DFT results

According to HSE, CsSnSbBr6 (P312) has a calculated band gap of 3.2 eV.
At the GGA-PBEsol level, NbCoNiCu (Pmmm) shows a calculated band gap of 0.0 eV.
At the GGA-PBEsol level, Mo3Cr2 (P4/mmm) (uniaxially strained by +2.4% along [001]) shows a calculated band gap of 0.0 eV.
In experiments on K2Ti4O9 (C2/m), the band gap is 3.54 eV (optical absorption edge). According to HSE, K2Ti4O9 (potassium tetratitanate) (C2/m) has a calculated band gap of 4.9 eV.
According to r²SCAN, Ir5Ni3 (I-4m2) (-2.4% biaxial strain in the (001) plane, other dimensions held) has a calculated band gap of 0.0 eV.
According to DFT-LDA, YHg2Al2 (I4/mmm) (in the YAu2Al2 lattice) has a calculated band gap of 0.0 eV.
At the PBE0@PBE level, RbLiSe (P4/nmm) (uniaxially strained by -1.2% along [100]) shows a calculated band gap of 4.1 eV.
According to r²SCAN, SnCl2F (I4/mmm) (at 6 GPa) has a calculated band gap of 0.8 eV.
At the HSE level, Ru7Co (Fm-3m) ((001)-plane biaxial strain: +1.6%, cell clamped out of plane) shows a calculated band gap of 0.0 eV.
At the TASK level, BaAl2TiO6 (R-3) shows a calculated band gap of 4.2 eV.
Experiment gives LaTaN2O (perovskite) an optical gap of 2.0 eV (powder, from absorption onset wavelength, diffuse reflectance). According to HSE12, LaTaN2O (P4mm) has a calculated band gap of 1.8 eV.
According to v2-sregTM, Mn2PtPdNi2 (P4/mmm) has a calculated band gap of 0.0 eV.
According to HSE06+D3(BJ), C2H6Hg2O6S2 (C2/c) (at 6 GPa) has a calculated band gap of 4.2 eV.
According to HSE, Ca2RuZnO6 (I4/m) (remark: doubtful) has a calculated band gap of 0.9 eV.
As measured, unstrained VC0.5 (alloy, orthorhombic, Pbcn) has a band gap of 0 eV (a metal, no gap). According to HSE, CV2 (P-3m1) (-2% (11-20) biaxial strain) has a calculated band gap of 0.0 eV.
At the WC level, CaCuOTe (P4/nmm) shows a calculated band gap of 0.0 eV.